Calculated properties

| crystal | symmetry | system | functional | remark | result | observed |
|---|---|---|---|---|---|---|
| rhombohedral LiFe2NbO6 | R3 | - | r²SCAN+U, at 0 K, by one route | - | spontaneous polarisation 119.4 μC/cm² | - |
| cubic Ti2NbIn | Fm-3m | - | DFT (r2SCAN) | - | density 6.96 g/cm³; energy above competing phases 42 meV/atom; states at Fermi level 0.83 per eV per atom | - |
| rhombohedral CsAg3S8 | R-3m | element: S | DFT (r2SCAN) | - | mean screening shift of S 2p3/2 0.92 eV | - |
| ThCoSi2 | Cmcm | - | r²SCAN, from the optical spectrum | - | plasma energy of the free electrons 4.08 eV | - |
| L-SbOF | Pnma | - | r²SCAN+rVV10 | - | volume 16.1 Å³/atom | volume = 16.62 Å³/atom (diffraction) |
| Zr2CSe MAX phase | - | - | PBEsol, at 300 K with vibrations | - | volume at 300 K with vibrations by PBEsol 16.12 Å³ per atom | - |
| tetragonal Cu7Sb | P4/mmm | - | DFT (r2SCAN) | - | volume 12.9 Å³/atom | - |
| TaTe4 | P4/mcc | - | r²SCAN+rVV10, from the optical spectrum | - | plasma energy of the free electrons 2.43 eV | - |
| rhombohedral Li15Cu8Ge6 | R-3m | wavelength: 633, thickness: 10 | r²SCAN, for the best-conducting or the mean polarisation | - | energy of the lowest plasmon for the best-conducting or the mean polarisation 2.55 eV | - |
| hexagonal BaPtSb | P-6m2 | - | DFT (r2SCAN) | - | phonon-limited resistivity at 300 K 43.5 μΩ cm | - |
| tetragonal YFeC | P4_2/mmc | - | DFT (r2SCAN) | - | net magnetic moment 0.00 μB/atom | - |
| rhombohedral Sr3Hg11Te2 | R-3m | wavelength: 633, thickness: 10 | r²SCAN+rVV10 | - | least plasma energy over polarisations 0.45 eV; ratio of the second-greatest to the greatest of the three principal plasma energies 1; reflectance at 633 nm 63 %; plasmonic quality −ε1/ε2 at 633 nm 0.41; lightness L* 80; redness a* 4 | - |
| trigonal K2LuScS4 | P-3m1 | - | hybrid DFT (HSE06) | - | net magnetic moment 0.00 μB/atom | - |
| orthorhombic ScCoC2 | Amm2 | - | r²SCAN, Reuss's bound at 300 K | - | Reuss bulk modulus at 300 K by r2SCAN 167.5 GPa | - |
| KTaS2 | R-3m | - | DFT (r2SCAN) | - | volume 20.4 Å³/atom | - |
| tetragonal Mg2NiH4 | I-42m | - | GLLB-SC | - | calculated excess of the least direct gap over the band gap in GLLB-SC 1.77 eV | - |
| orthorhombic CaPb2O3 | Pmmm | - | DFT (r2SCAN) | - | net magnetic moment 0.00 μB/atom | - |
| monoclinic NaBiTi2O6 | Pc | - | DFT (r2SCAN) | - | calculated least direct gap 2.96 eV | Na0.5Bi0.5TiO3 (alloy, R3c): optical gap = 3.03 eV (ceramic, direct-gap Tauc plot, UV-visible Tauc plot) |
| MgGa2GeN4 | I-42m | - | hybrid DFT (HSE06) | - | volume 11.5 Å³/atom | - |
| NaLi4LuSi2O8 | Pbcm | - | r²SCAN, Reuss's bound at 300 K | - | Reuss bulk modulus at 300 K by r2SCAN 96.7 GPa | - |
| Er3GaS6 | Cmc21 | - | DFT (r2SCAN) | without LO-TO splitting | highest zone-center phonon frequency 378 cm-1 | - |
| trigonal KSc2AsS2 | P-3m1 | - | DFT (r2SCAN) | without LO-TO splitting | highest zone-center phonon frequency 348 cm-1 | - |
| rhombohedral Li9Y | R-3m | - | DFT (r2SCAN) | - | calculated band gap 0.00 eV | - |
| TaVH4 | R-3m | - | DFT (r2SCAN) | - | volume 7.2 Å³/atom | - |
| triclinic SbI3Cl8 | P-1 | - | G0W0 with spin-orbit coupling | - | calculated band gap 3.04 eV | - |
| cubic BaPdIn | P2_13 | - | anisotropic Eliashberg theory in PBEsol | - | superconducting temperature by anisotropic Eliashberg theory 0.4 K | - |
| tetragonal SrAu2O4 | I4_1/a | - | hybrid DFT (HSE06) | - | calculated band gap 3.26 eV | - |
| orthorhombic Ca(SCN)2 | Pnnm | - | DFT (r2SCAN) | - | density 1.82 g/cm³; cohesive energy 5.16 eV/atom | - |
| trigonal Mg3W4Se8Br6 | P312 | - | r²SCAN+rVV10 | - | formation energy -1.07 eV/atom | - |
| tetragonal Na2CaSbH | P4/mmm | - | a calculation of effective masses (r²SCAN on HSE06's structure, without spin-orbit coupling) | - | mean hole mass in r2SCAN 0.41 mₑ; density-of-states mass of the electrons 0.80 mₑ; electron mass in the lightest direction 0.44 mₑ; electron mass in the heaviest direction 0.48 mₑ; electrons' distance to the next band at their edge 0.00 eV; density-of-states mass of the holes 1.07 mₑ | - |
| orthorhombic K3AuGe4 | Pmmn | - | DFT (r2SCAN) | - | net magnetic moment 0.00 μB/atom | - |
| tetragonal CeInNSe2 | P4/nmm | - | DFT (r2SCAN) | - | share of the lattice thermal conductivity that is tunnelling between modes at 300 K by the Boltzmann equation in r2SCAN 8 %; ratio of the best direction's lattice thermal conductivity to the worst's at 300 K by the Boltzmann equation in r2SCAN 4.23; lattice thermal conductivity in its worst direction at 300 K by the Boltzmann equation in r2SCAN 0.70 W/(m K); mean width of the phonons, as a share of their frequency, at 300 K by the Boltzmann equation in r2SCAN 4.9 %; lattice thermal conductivity in its best direction at 300 K by the Boltzmann equation in r2SCAN 2.98 W/(m K); free path beyond which half of the heat is carried at 300 K by the Boltzmann equation in r2SCAN 4.2 nm | - |